- hexagonal TiHf6N8 in P6_3mc: r2SCAN meta-GGA V/N 12.1 Å3/atom
- rhombohedral Au7Ta6C4 in R-3m: r2SCAN meta-GGA net magnetization 0.00 μB/atom
- tetragonal InRu3Sc4 in P4/mmm: r2SCAN meta-GGA net magnetization 0.00 μB/atom
- rhombohedral Be3W2Si in R-3m: r2SCAN meta-GGA net magnetization 0.00 μB/atom
- monoclinic Ta2Cd4O9 in Cc: r2SCAN meta-GGA formation enthalpy -2.15 eV atom⁻¹
- orthorhombic perovskite HfSrO3 in Pnma: HSE06 hybrid DFT formation enthalpy -3.46 eV atom⁻¹; vs experimental value: formation enthalpy = -426.26 kcal/mol (298 K)
- Ti9O17 in Cmcm: r2SCAN meta-GGA crystallographic density Dx 3.94 g/cc, energy relative to the most stable decomposition products 8 meV/atom, cohesive energy 6.77 eV atom⁻¹, total density of states (TDOS) at EF 0.16 per eV per atom
- orthorhombic Pd3La2Na in Cmcm: r2SCAN meta-GGA shear modulus G 15 GPa, Young's modulus (Y) 42 GPa
- orthorhombic TaInO4 in Cmmm: DFT-LDA incompressibility 206 GPa; vs experimental value: TaInO4 (P2/c): bulk modulus = 179 GPa (powder, X-ray diffraction under pressure)
- Ag12Cd5HfSn5TcTe12Se12 in C2: r2SCAN+rVV10 incompressibility 43 GPa
- trigonal ordered Sn0.75Ge0.25S2 in P-3m1: r2SCAN+rVV10 shear modulus G 23 GPa, Young's modulus (Y) 58 GPa
- K4Cu2Te2S in Pbcn, Ni on Cu's site: the study of a defect (r2SCAN, against HSE06's band edges) defect formation energy at mid-gap under the most favorable growth conditions 0.82 eV
- rhombohedral TiMgGe3O9 in R-3: r2SCAN meta-GGA formation enthalpy -2.28 eV atom⁻¹
- trigonal Ag2BaSiSe4 in P3_121: HSE06 with spin-orbit coupling Eg,dir − Eg (HSE06+SOC) 0.20 eV, SOC-induced band gap narrowing (HSE06) 0.01 eV
- cubic BiLaSrTe in F-43m: r2SCAN+rVV10 formation enthalpy -1.61 eV atom⁻¹
- orthorhombic GdKF4: an estimate of Ce³⁺'s light (PBEsol ΔSCF and a learned potential's force constants) estimated ΔE_Stokes(Ce³⁺) 0.90 eV, est. emission FWHM per band (Ce³⁺ doublet, 300 K) 376 meV
- CsSn15Te15I in P1: r2SCAN+rVV10 crystallographic density Dx 6.15 g/cc, energy relative to the most stable decomposition products 52 meV/atom, cohesive energy 3.19 eV atom⁻¹
- orthorhombic PtLa2 in Pnma, (1 0 1) surface: r2SCAN meta-GGA E_surf 0.37 J/m²
- W2Ge3Si in P-4m2: r2SCAN meta-GGA formation enthalpy 0.00 eV atom⁻¹
- monoclinic Cu5Ni2Zr2 in C2/m: r2SCAN, quasi-harmonic to first order mean linear thermal expansion coefficient at 300 K from r2SCAN 11.6 ppm/°C, r2SCAN average linear TEC in the range 300–1000 K 12.2 ppm/°C, r2SCAN Grüneisen parameter γ at 300 K 1.89, (∂P/∂T)_V at 300 K (r2SCAN) 5.55 MPa/K
- monoclinic ReMoCsO7 in Cc, (0 0 1) surface: r2SCAN+U+rVV10 (remark: perhaps lowered by a distortion) E_surf 0.40 J/m²
- orthorhombic Ge8AsTe in Cmc2_1, (0 1 0) surface: r2SCAN+D4 E_surf 0.98 J/m²
- rhombohedral ScGe2Te2 in R-3m: GGA-PBEsol net magnetization 0.00 μB/atom
- monoclinic Ba4GeO3 in P2_1/m, (1 0 1) surface: RPBE (remark: on (101), with the saddle 0.11 eV below the gas) dissociative adsorption barrier of gas-phase NH3 (RPBE) 0.00 eV